crystal, space group, case, functional, remark, result, lab value
rubidium zinc scandium bromide RbZnScBr6, P312, -, HSE06, -, lowest zone-center optical phonon frequency (negative if imaginary) 41.51 cm^-1, -
Sn2Te2SeS, Pm, -, r2SCAN, -, N(E) within ~0.2 eV of EF 0.195 states/eV per atom, -
W4Ru intermetallic, I4/mmm, -, r2SCAN, -, calculated energy band gap 0.0 eV, -
magnesium cadmium telluride Mg3CdTe4, P-43m, under 1 GPa, r2SCAN+D3(BJ), -, calculated energy band gap 2.5 eV, "Mg3CdTe4 (alloy, F-43m): band gap 2.8 eV (film)"
Ti3Mo2Ni intermetallic, P4/mmm, -, PBEsol, -, C33 282.8 GPa; C44 28.17 GPa; νH 0.398; vL (polycrystal) 5.566 km s⁻¹; aggregate shear-wave velocity VS 2.288 km s⁻¹; θD from the mean sound velocity 315.4 K, -
MgZn3O4, P-43m, -3% uniaxial strain along [001], rigid-ion Morse (force field), -, energy relative to the unstrained structure 1.176 meV atom⁻¹; uniaxial tensile stress (negative in compression) -0.965 GPa, -
α-GeS, -, sheared by +4.5% between the [010] and [100] axes, BEEF-vdW, -, energy relative to the unstrained structure 1.803 meV atom⁻¹; τ_shear 0.531 GPa, -
thallium cadmium indium chloride TlCdInCl6, P312, -, r2SCAN, doubtful, electron band mass 0.78 m_0, -
YInN2, I-42d, -, PBEsol, -, lowest zone-center optical phonon frequency (negative if imaginary) 125.8 cm^-1; one-third of the trace of the high-frequency dielectric tensor 6.883; directionally averaged long-wavelength refractive index 2.623, -
2H delafossite CuAlO2, -, (11-20) in-plane biaxial strain of +1%, rigid-ion Morse (force field), -, "energy relative to the unstrained structure 3.189 meV atom⁻¹; average in-plane normal stress (+ tensile, − compressive) 5.087 GPa", -
VRu2 intermetallic, Immm, -, r2SCAN, -, N(E) within ~0.2 eV of EF 1.292 states/eV per atom; mean magnitude of the group velocity on the Fermi surface 3.426 10⁵ m/s, -
ZrTaNb2Ge2, P4mm, -, r2SCAN-L, -, N(E) within ~0.2 eV of EF 0.413 states/eV per atom, -